| crystal | symmetry | theory | volume [Å³/atom] | experimental value |
|---|---|---|---|---|
| elemental silicon-III | - | PET-OMAD-S (machine-learned potential) | 18.0 | volume = 18.26 Å³/atom (diffraction) |
| Mg2Zn | #12 | DFT (PBEsol) | 19.2 | - |
| Ba2CaPbZr4O12 | I4/mmm | SevenNet-l3i5 (machine-learned potential) | 15.0 | - |
| MgZnSi2O6 | #146 | MACE-MPA-0 (machine-learned potential) | 9.2 | - |
| YB2C2 | #127 | DFT (PBE) | 10.2 | - |
| zircon-type yttrium vanadate | - | PET-OMat-S+D3(BJ) (machine-learned potential) | 13.5 | volume = 13.28 Å³/atom (diffraction) |
| NiPtSi | #189 | MACE-MPA-0 (machine-learned potential) | 13.3 | - |
| CsSbO2 | C2/c | DFT (PBEsol) | 23.4 | - |